DFT results

[DFT-PBEsol] Zn3V in Pm-3m: density of states within about 0.2 eV of the Fermi level = 0.464 states/eV per atom, mean Fermi velocity = 3.785 10⁵ m/s
[DFT (r2SCAN)] SnCdSb2 in R3m, +1.5% strain applied along the [1-100] axis: density of states within about 0.2 eV of the Fermi level = 0.174 states/eV per atom, mean Fermi velocity = 4.332 10⁵ m/s
[DFT-PBEsol] Si8C7Ge in Pm, -1.5% strain applied along the [010] axis: calculated band gap = 0.00 eV
[PET-OMAD-S (machine-learned potential)] Ga6P2AsSb3 in Pmm2: shear modulus (Hill average) = 32.38 GPa, Young's modulus (Hill average) = 82.06 GPa, Poisson's ratio (Hill average) = 0.267, Vickers hardness (empirical estimate) = 4.889 GPa, longitudinal speed of sound in a polycrystal = 4.427 km/s, transverse speed of sound in a polycrystal = 2.495 km/s
[DFT-PBE] NiPtCoFe in P2/m: density of states within about 0.2 eV of the Fermi level = 0.848 states/eV per atom, mean Fermi velocity = 3.242 10⁵ m/s, spin polarisation near the Fermi level = -55.73 %, largest spin moment on one atom = 2.903 μB
[PBE+D3(BJ)] AlAuOSe in R3m: density = 7.954 g/cm³, mean distance to the nearest neighbour = 2.302 Å, lattice constant a = 2.914 Å, lattice constant c = 27.16 Å, mean distance from the Au site to its 3 nearest neighbours = 2.914 Å
[DFT-PBEsol] MgZn3S4 in Pm: hole mass (harmonic mean over directions) = 0.453 m_e
[DFT (r2SCAN)] MgGeN2 in P3m1 (remark: doubtful): mean electronic relative permittivity = 5.429, long-wavelength refractive index (mean over directions) = 2.330
[MACE-MPA-0 (machine-learned potential)] SnNa2Cl6 in P4/mnc: volume = 28.7 Å³ per atom
[RPBE] α-Si3N4: calculated smallest direct gap = 4.723 eV [lab value: optical gap 5.6 eV (powder, diffuse reflectance edge)]
[DFT-PBE] SnC7 in P-43m, using the GeC7 cell parameters: mean electron effective mass = 0.46 electron masses
[DFT (r2SCAN)] RuCo2NiSi8 in Cm, at 4 GPa: calculated band gap = 0.00 eV
[DFT-PBEsol] Ti2NbZrSi4 in Pmmm: density of states within about 0.2 eV of the Fermi level = 0.559 states/eV per atom
[PET-OMat-S (machine-learned potential)] CrTiZrC in P-6m2: bulk modulus = 119 GPa
[DFT (LDA)] Ta3N5 in Imm2: density = 11.37 g/cm³, mean distance to the nearest neighbour = 2.008 Å, lattice constant a = 3.383 Å, lattice constant b = 10.55 Å, lattice constant c = 5.017 Å, mean distance from the Ta site to its first shell of neighbours = 2.064 Å [lab value: Ta3N5 (Ti3O5 type, C2/m): density 10.04 g/cm³ (calculated from lattice constants, electron diffraction)]
[MACE-MPA-0 (machine-learned potential)] Nb3TiO8 in Immm: volume = 11.9 Å³ per atom
[DFT (r2SCAN)] Sn2CGe in Pm: calculated band gap = 0.00 eV
[DFT-PBE] Co3O4 in Fd-3m, +1.8% shear strain between [001] and [110]: largest spin moment on one atom = 2.168 μB, energy relative to the unstrained cell = 0.865 meV/atom, shear stress = 1.620 GPa [lab value: unstrained Co3O4 (normal spinel, Fd-3m): ordered moment 3.02 μB (for Co)]
[DFT-PBEsol] α-WB in I41/amd, -3% uniaxial strain along [001]: density of states within about 0.2 eV of the Fermi level = 0.301 states/eV per atom, energy relative to the unstrained cell = 15.53 meV/atom, uniaxial stress, positive in tension = -16.43 GPa
[SevenNet-0+D3(BJ) (machine-learned potential)] Sb2Te3 in R-3m: lowest optical phonon at the zone centre (negative if imaginary) = 44.20 cm⁻¹
[DFT (r2SCAN)] SnSiO4 in P2: mean electron effective mass = 0.48 electron masses
[HSE06@PBE] Al2LuLaO6 in R32: calculated band gap = 7.34 eV
[SCAN] TaWMo2Si8 in I-4m2 (remark: doubtful: it includes the strain energy of another functional's geometry): formation energy = -0.36 eV per atom
[PET-OMat-S (machine-learned potential)] Pd6Ge2Si in P-6: volume = 15.1 Å³ per atom